{"formula": "orthorhombic Bi4O4TeS", "sg": "Cmmm, #65", "xc": "DFT (LDA)", "volume per atom [Å³ per atom]": 18.3}
{"formula": "W2Nb4C5Si", "sg": "P3m1", "xc": "r2SCAN+SOC", "volume per atom [Å³ per atom]": 11.9}
{"formula": "tetragonal VPd2Pt", "sg": "P4/mmm, #123", "case": "biaxially strained by -0.8% in the (100) plane", "xc": "DFT-PBEsol", "volume per atom [Å³ per atom]": 14.1}
{"formula": "cubic Ga8SbP7", "sg": "F-43m, #216", "xc": "PET-OMAD-S+D3(BJ) (machine-learned potential)", "volume per atom [Å³ per atom]": 20.4}
{"formula": "tetragonal cadmium gallium selenide", "sg": "P-42m, #111", "xc": "DFT (LDA)", "volume per atom [Å³ per atom]": 24.6, "measured": "CdGa2Se4 (I-4): volume = 25.28 Å³/atom (diffraction)"}
{"formula": "tetragonal lithium auride", "sg": "P4/nmm, #129", "case": "4/4 SL", "xc": "vdW-DF2", "volume per atom [Å³ per atom]": 20.7}
{"formula": "orthorhombic GaAl3AsSb3", "sg": "Amm2, #38", "case": "pressurized to 2 GPa", "xc": "DFT-PBEsol", "volume per atom [Å³ per atom]": 26.6}
{"formula": "zinc-blende BP", "sg": "F-43m", "xc": "MS1", "volume per atom [Å³ per atom]": 11.7, "measured": "volume = 11.77 Å³/atom (diffraction)"}
{"formula": "trigonal Cd3ZnTe4", "sg": "P3m1, #156", "xc": "DFT-r2SCAN", "volume per atom [Å³ per atom]": 33.6}
{"formula": "tetragonal Ba2CoAgC", "sg": "P4/mmm, #123", "case": "pressurized to 6 GPa", "xc": "vdW-DF2", "volume per atom [Å³ per atom]": 24.5}
{"formula": "tetragonal HgZn4S5", "sg": "I-4, #82", "xc": "DFT-PBEsol", "volume per atom [Å³ per atom]": 20.3}
{"formula": "L10 VPt", "case": "biaxially strained by +1.5% in the (100) plane", "xc": "DFT (LDA)", "volume per atom [Å³ per atom]": 13.8, "measured": "unstrained VPt (P4/mmm): volume = 14.08 Å³/atom (diffraction)"}